Simulation summary

crystal, symmetry, system, measured, functional, remark, result
CsCl-type LuHg, -, -, -, r²SCAN, -, DOS near EF (about ±0.2 eV) 0.554 states/eV per atom; mean magnitude of the group velocity on the Fermi surface 6.553 10⁵ m/s
VNbSiN, "R3m, no. 160", at 6 GPa, -, r²SCAN, -, DOS near EF (about ±0.2 eV) 0.912 states/eV per atom; mean magnitude of the group velocity on the Fermi surface 3.034 10⁵ m/s
Ca2NbSnO6, "P4/mmm, no. 123", -, -, LDA, -, DOS near EF (about ±0.2 eV) 0.324 states/eV per atom
lanthanum titanium trioxide (LaTiO3), "P3m1, no. 156", -, "LaTiO3 (orthorhombic, Pnma): ordered moment = 0.46 μB (for Ti)", r²SCAN, -, DOS near EF (about ±0.2 eV) 0.417 states/eV per atom; spin polarisation in the vicinity of the Fermi level 100 %; maximum spin magnetic moment on a single atom 0.930 Bohr magnetons
AuInSbCl, "R3m, no. 160", at 1.5 GPa, -, vdW-DF, -, DOS near EF (about ±0.2 eV) 0.581 states/eV per atom; mean magnitude of the group velocity on the Fermi surface 4.802 10⁵ m/s
AgGaSeTe, -, "two-dimensional crystal, on the lattice of InGaSeTe", -, PBE, -, DOS near EF (about ±0.2 eV) 0.635 states/eV per atom
NbW2S5Se, -, "two-dimensional crystal, +3% uniaxial strain along a shortest lattice vector, other dimensions held", -, PBEsol, -, DOS near EF (about ±0.2 eV) 0.318 states/eV per atom
FeIr6Pd, "P4/mmm, no. 123", -, -, PBE, -, DOS near EF (about ±0.2 eV) 1.354 states/eV per atom; spin polarisation in the vicinity of the Fermi level 28.43 %; maximum spin magnetic moment on a single atom 2.489 Bohr magnetons
TaMo2, I4/mmm, -, -, WC, -, DOS near EF (about ±0.2 eV) 0.422 states/eV per atom; mean magnitude of the group velocity on the Fermi surface 7.956 10⁵ m/s
GeSi3C3Sn, "P3m1, no. 156", -0.8% uniaxial strain along [11-20], -, PBE, -, DOS near EF (about ±0.2 eV) 0.135 states/eV per atom; E(ε) − E(0) 0.576 meV/atom; tension-positive uniaxial stress -1.346 GPa
Ni2Cu3, C2/m, "-3% uniaxial strain along [100], other dimensions held", -, LDA, "doubtful: the average over energy may be far from the value at the Fermi level itself, and can even change the other way", DOS near EF (about ±0.2 eV) 0.787 states/eV per atom
Nb2VRe, "P2/m, no. 10", +1% uniaxial strain along [010], -, r2SCAN+rVV10, -, DOS near EF (about ±0.2 eV) 0.744 states/eV per atom; mean magnitude of the group velocity on the Fermi surface 5.054 10⁵ m/s
Cu2AuSn, "F-43m, no. 216", -, -, PBEsol, -, DOS near EF (about ±0.2 eV) 0.235 states/eV per atom; mean magnitude of the group velocity on the Fermi surface 10.99 10⁵ m/s
VTaC2, P4/mmm, -, -, PBE, -, DOS near EF (about ±0.2 eV) 0.507 states/eV per atom; mean magnitude of the group velocity on the Fermi surface 5.154 10⁵ m/s
NiCo2Si6, "P-3m1, no. 164", -, -, LAK, -, DOS near EF (about ±0.2 eV) 0.210 states/eV per atom
molybdenum mononitride (MoN), "P63/mmc, no. 194", "-2.4% biaxial strain in the (0001) plane, other dimensions held", -, LDA (VWN), -, DOS near EF (about ±0.2 eV) 0.359 states/eV per atom
rock-salt niobium carbide, "Fm-3m, no. 225", on the lattice of NbN, -, WC, -, DOS near EF (about ±0.2 eV) 0.343 states/eV per atom; mean magnitude of the group velocity on the Fermi surface 8.486 10⁵ m/s
LiInCo2O4, "C2/m, no. 12", on the lattice of LiAgCo2O4, -, RPBE, -, DOS near EF (about ±0.2 eV) 0.463 states/eV per atom; spin polarisation in the vicinity of the Fermi level -99.07 %; maximum spin magnetic moment on a single atom 2.536 Bohr magnetons
Ag3AuCu2Sn2, Amm2, at 20 GPa, -, PBE+D3, -, DOS near EF (about ±0.2 eV) 0.246 states/eV per atom
nickel (Ni), -, -, "shear modulus = 76 GPa (fcc), Young's modulus = 210 GPa (approximate), C11 = 248.1 GPa (single crystal, 300 K)", PBE, -, DOS near EF (about ±0.2 eV) 1.648 states/eV per atom; mean magnitude of the group velocity on the Fermi surface 2.864 10⁵ m/s; spin polarisation in the vicinity of the Fermi level -78.68 %; Voigt–Reuss–Hill shear modulus 96.42 GPa; polycrystalline Young's modulus (Hill) 249.3 GPa; elastic tensor component C11 280.6 GPa
WHfS3Te, P3m1, at 1 GPa, -, PBE+D3(BJ), -, DOS near EF (about ±0.2 eV) 0.387 states/eV per atom
WHfTe4, -, "two-dimensional crystal, on the lattice of WMoTe4", -, revPBE, -, DOS near EF (about ±0.2 eV) 0.638 states/eV per atom
HfMnGa2, "Cmmm, no. 65", -, -, PBEsol, -, DOS near EF (about ±0.2 eV) 0.615 states/eV per atom; spin polarisation in the vicinity of the Fermi level 2.83 %; maximum spin magnetic moment on a single atom 2.599 Bohr magnetons
Sn4C3Ge, "R3m, no. 160", -, -, LDA, -, DOS near EF (about ±0.2 eV) 0.144 states/eV per atom